Calculated properties

Crystal, Space group, System, experiment, Functional, Remark, Result
MoS₄W, -, "neutral molybdenum vacancy (V_Mo) in a sheet, 24-atom cell", -, SCAN+rVV10, -, electron affinity 5.69 eV
tetragonal Rh₄Si₂Y, P4₂/mnm, "gallium dopant on a silicon site (Ga_Si), 1 in 8", -, r2SCAN, -, substitution energy 0.92 eV
cubic AuBaGa, P2₁3, "(0 0 1) surface, 10.4 Å film", -, HISS, -, computed band gap 0.00 eV
trigonal magnesium orthosilicate, P3̄m1, -, "Mg2SiO4 (Pnma): Young's modulus = 198 GPa (296 K, from the bulk modulus and Poisson's ratio measured by Chung); Mg2SiO4 (olivine, Pnma): shear modulus = 81 GPa (298 K)", PBEsol0, -, shear modulus (Hill average) 75.22 GPa; Young's modulus (Hill average) 189.0 GPa; elastic constant C11 191.4 GPa; elastic constant C12 84.58 GPa; elastic constant C13 69.44 GPa; elastic constant C33 370.8 GPa
rhombohedral Au₅Sn, R32, "sodium dopant on a tin site (Na_Sn), 1 in 4", -, r2SCAN, doubtful, substitution energy -0.63 eV
CsF2, I4/mmm, -, -, HSE06, -, density of states within about 0.2 eV of the Fermi level 0.470 states/eV per atom; mean Fermi velocity 4.994 10⁵ m/s
Sr2Cu3S4O, Imm2, -, -, LDA, -, volume 17.4 Å³ per atom
trigonal S₃Zr₂, P3̄1c, "titanium dopant on a zirconium site (Ti_Zr) (site 2 of 3), 1 in 16", -, r2SCAN, -, substitution energy 0.42 eV
Sr4GaSi3, Pmm2, "As substituting for Si (site 1 of 3), 1 in 12", -, PET-OMat-S (machine-learned potential), -, substitution energy -0.77 eV
tetragonal Ca₄FeO₅, I4/m, "(1 0 0) surface, 14.7 Å film", -, MS-B86bl, -, net magnetic moment 0.40 μB per atom
orthorhombic InTi₂, Cmcm, "(0 1 0) surface, 14.4 Å film", -, r2SCAN, -, density of states within about 0.2 eV of the Fermi level 1.163 states/eV per atom
Ag7Al, I4/mmm, "(100) surface, 10.1 Å film", -, EV93, doubtful, density of states within about 0.2 eV of the Fermi level 0.372 states/eV per atom